At the r²SCAN+rVV10 level, KGe3NbO9 (P-6c2) shows a theoretical E_gap of 4.0 eV.

According to r2SCAN, Zr5Sn3O (No. 193) has an average volume per atom of 20 Å³/atom.

At the r²SCAN+U level, LiFeAsO4 (lithium iron(II) arsenate) (No. 7) (remark: the magnetic order is undecided) shows a total magnetic moment per atom of 0.0 Bohr magnetons per atom.

At the r2SCAN level, NaMn4HTe4 (No. 82) shows a total magnetic moment per atom of 0.0 Bohr magnetons per atom.

According to r²SCAN+D4, GeNCl (No. 29) has a total magnetic moment per atom of 0.0 Bohr magnetons per atom.

According to r²SCAN+rVV10, Tl3SbO3 (No. 186) has a theoretical direct gap E_g^dir of 1.66 eV.

According to r²SCAN+rVV10, Cs3SbS4 (cesium thioantimonate(V)) (No. 217) has a mass density of 3.72 g/cm^3, an energy relative to the most stable decomposition products of 52 meV per atom and a cohesive energy of 3.26 eV atom⁻¹.

At the r2SCAN level, Hf3RhIr2Al3 (P-62m) shows a theoretical E_gap of 0.0 eV.

At the r2SCAN level, SrFeSi (No. 129) shows a highest magnetic moment on any atom of 2.43 μ_B, a μ_0M of 0.00 T, a magnitude of the spin polarisation P at the Fermi energy of 0.0 % and a magnetic energy difference ΔE = E_other − E_FM (lowest-energy other order) of -45 meV per magnetic atom.

According to r²SCAN+rVV10, KAlSi2S6 (P1) has an average volume per atom of 23 Å³/atom.

According to r2SCAN, NpPuAs3Te (No. 11) has an enthalpy of formation of -1.0 eV atom⁻¹.

At the r2SCAN level, NaMn7O12 (No. 204) shows an enthalpy of formation of -2.1 eV atom⁻¹.

At the r2SCAN level, ThAl (No. 62) (remark: the magnetic order is undecided) shows a highest magnetic moment on any atom of 0.14 μ_B, a μ_0M of 0.10 T, a magnitude of the spin polarisation P at the Fermi energy of 24 % and a magnetic energy difference ΔE = E_other − E_FM (lowest-energy other order) of 4 meV per magnetic atom.

At the r2SCAN level, Ca2CN (No. 2) shows an average volume per atom of 19 Å³/atom.

At the HSE06 level, TlPdF3 (Pm-3m) shows an average volume per atom of 16 Å³/atom.

According to PBE, Li2(N3)Cl (Pmn21) has a bulk modulus K of 14 GPa.

When NbON (P21/c) is measured, the volume is 10.65 Å³/atom (diffraction). According to HSE06, baddeleyite-type niobium(V) oxynitride has an average volume per atom of 11 Å³/atom.

At the PBE level, ZrFe4Co6Cu (No. 123) shows an enthalpy of formation of -0.1 eV atom⁻¹.

According to r2SCAN, Cs3AuPb5 (No. 194) has a theoretical E_gap of 1.0 eV.

At the PBE level, Be3B (No. 164) shows an average volume per atom of 7 Å³/atom.

In experiments on PbCO3 (Pnma), the volume is 13.50 Å³/atom (diffraction). According to r2SCAN, cerussite (lead(II) carbonate) has an average volume per atom of 13 Å³/atom.

Experiment gives RbVCl3 (P63/mmc) a volume of 25.77 Å³/atom (diffraction). At the r²SCAN+U+rVV10 level, RbVCl3 (No. 194) shows an average volume per atom of 25 Å³/atom.

At the r²SCAN+D4 level, Hg3O2Cl (No. 2) shows an average volume per atom of 21 Å³/atom.

According to r2SCAN, Ca2(CN2)F2 (No. 164) has a total magnetic moment per atom of 0.0 Bohr magnetons per atom.